Compound; Symmetry; System; Method; Remark; Result; measured
Ni2SiO4; Fd-3m; iron substitutional on nickel (Fe_Ni), 1 of 8 replaced; PBEsol; -; "net μ_spin per cell 18 μB; largest on-site spin moment 3.600 μB"; -
In2Al2P3As; P3m1; neutral indium vacancy defect (Vac_In) (site 2 of 2), 32-atom supercell, elemental reference states; r2SCAN+D4; doubtful; E_form 4.32 eV; -
Ir-Rh-Al compound IrRhAl2; Fm-3m; -; PBEsol; -; "density of states N(E) averaged over approximately EF ± 0.2 eV 0.331 states/eV per atom; avg. Fermi velocity vF 4.439 10⁵ m/s"; -
Ru-Ni compound Ru5Ni; R32; (10-10) facet, 4.0 Å thick; BEEF-vdW; doubtful: it includes the strain energy of another functional's geometry; surface energy per unit area 2.97 J/m2; -
tantalum chromium boride (TaCrB4); P6/mmm; copper substitutional on chromium (Cu_Cr), 1 of 4 replaced; LDA; -; "density of states N(E) averaged over approximately EF ± 0.4 eV 0.439 states/eV per atom; spin polarization P close to the Fermi level 9.92 %; net μ_spin per cell 1.687 μB; largest on-site spin moment 0.536 μB"; -
Fe-Co compound Fe4Co; Fmmm; -; r2SCAN; -; cell volume per atom 11.5 Å³ per atom; -
ScSiSe3; R-3; atomically thin sheet, 2-layer-thick film; LDA; -; calculated energy band gap 1.21 eV; -
AgCu2GaS4; Fmm2; -; optPBE-vdW; -; density of states N(E) averaged over approximately EF ± 0.4 eV 0.595 states/eV per atom; -
indium tin bromide (InSnBr3); R-3; (11-20) facet, 7.8 Å thick; WC; doubtful: it includes the strain energy of another functional's geometry; surface energy per unit area 0.17 J/m2; -
HfZrAsP; P-6m2; neutral hafnium vacancy defect (Vac_Hf), supercell size: 32 atoms; MGGAC; -; density of states N(E) averaged over approximately EF ± 0.4 eV 0.343 states/eV per atom; -
V2Pd5; C2/c; (100) surface, 12.1 Å film; MEAM (force field); -; surface energy per unit area 2.04 J/m2; -
MgAlGaHfO6; R3; -; r2SCAN-L; -; cell volume per atom 10.1 Å³ per atom; -
ThCr2Si2-type SrCo2Si2; -; neutral silicon vacancy defect (Vac_Si), 25-atom supercell, elemental reference states; GAM; doubtful: it relaxed to a cell whose proportions differ from the given one's by over 8%; E_form 2.82 eV; -
Y-Sc-Cu compound YScCu; I4mm; (110) facet, 14.1 Å thick; HSE06; -; density of states N(E) averaged over approximately EF ± 0.2 eV 0.755 states/eV per atom; -
Ag2InSbSe4; Aem2; -; PET-MAD-S 1.6 (machine-learned potential); -; cell volume per atom 28.5 Å³ per atom; -
niobium selenide (Nb2Se9); C2/c; neutral selenium vacancy defect (Vac_Se) (site 5 of 5), supercell of 44 atoms, under selenium-rich conditions; r2SCAN+D3(BJ); -; E_form 1.01 eV; -
strontium telluride (Sr4Te3); R-3m; (10-11) facet, 11.9 Å thick; HSE06; doubtful: it includes the strain energy of another functional's geometry; surface energy per unit area 0.73 J/m2; -
Fe-Ga compound Fe5Ga; C2/m; zinc substitutional on gallium (Zn_Ga), 1 of 4 replaced; MACE-MPA-0 (machine-learned potential); -; ΔE_sub 0.58 eV; -
strontium hafnium oxide (SrHfO3); Pnma; bismuth substitutional on hafnium (Bi_Hf), 1 of 8 replaced; PBEsol; doubtful; "net μ_spin per cell 0.107 μB; largest on-site spin moment 0.017 μB"; -
Ca-Rh-Cu compound Ca3RhCu; Pmmn; (100) facet, 12.6 Å thick; SOGGA; doubtful: it includes the strain energy of another functional's geometry; surface energy per unit area 0.94 J/m2; -
Sr-Rh-Au-Ga compound SrRhAuGa2; P4/nmm; (110) facet, 6.5 Å thick; r2SCAN; -; density of states N(E) averaged over approximately EF ± 0.2 eV 0.467 states/eV per atom; -
HfVGa; P4/nmm; (100) surface, 3.7 Å film; PBEsol; -; vacuum work function 4.00 eV; -
UB2O6; -; neutral oxygen vacancy defect (Vac_O) (next to 1 U) in a sheet, supercell size: 27 atoms; r2SCAN; doubtful; electron affinity χ 5.61 eV; -
hafnium zirconium selenide (Hf4ZrSe10); C2/m; -; TM; -; hole effective mass (harmonic mean over directions) 0.264 m_0; -
gamma-TeO2; P212121; phosphorus substitutional on oxygen (P_O) (next to 1 Te), 12.5% P substitution; MS0; doubtful; calculated largest eigenvalue gap in the neighborhood of the Fermi level 0.901 eV; undoped TeO2 (P41212): band gap = 3.58 eV (powder, 295 K, diffuse reflectance)
MoWVSnS8; Cm; -; HSE06+D3(BJ); -; calculated energy band gap 0.00 eV; -
Nb-Mo-Sn compound Nb6MoSn; Pm-3; neutral niobium-on-molybdenum antisite defect (Nb_Mo), supercell size: 32 atoms; r2SCAN+D3(BJ); -; density of states N(E) averaged over approximately EF ± 0.4 eV 0.704 states/eV per atom; -
barium gold zinc phosphide (Ba3Au2Zn2P4); P-3m1; mercury substitutional on zinc (Hg_Zn), 1 of 8 replaced; WC; -; density of states N(E) averaged over approximately EF ± 0.4 eV 0.152 states/eV per atom; -
tantalum cobalt iridium germanide (Ta2CoIrGe2); Pmc21; -; PET-OMat-S (machine-learned potential); -; compression modulus 221 GPa; -
Hf3Zr3In; P63/m; Pb substituting for In, 1 in 4; HSE06; -; density of states N(E) averaged over approximately EF ± 0.4 eV 0.700 states/eV per atom; -
Ir-Co compound Ir2Co5; R-3m; (11-20) facet, 5.2 Å thick; PBEsol; -; "density of states N(E) averaged over approximately EF ± 0.2 eV 1.336 states/eV per atom; spin polarization P close to the Fermi level -26.68 %; largest on-site spin moment 1.903 μB"; -
Ta-Pt compound TaPt8; I4/mmm; -; PET-OMat-S (machine-learned potential); -; "C44 111.6 GPa; polycrystalline Poisson's ratio ν (Hill average) 0.352; polycrystalline longitudinal sound velocity 4.161 km s⁻¹; polycrystalline transverse sound velocity 1.989 km s⁻¹; elastic-constant Debye temperature TD 265.9 K"; -